V2Mg2O7 [C2/m], biaxially strained by -1% in the (100) plane | r²SCAN | average volume per atom: 11.9 Å³/atom; vs experiment: unstrained V2Mg2O7 (P-1): volume = 12.13 Å³/atom (diffraction)
Zr2Hf [P6/mmm] | r²SCAN | average volume per atom: 22.6 Å³/atom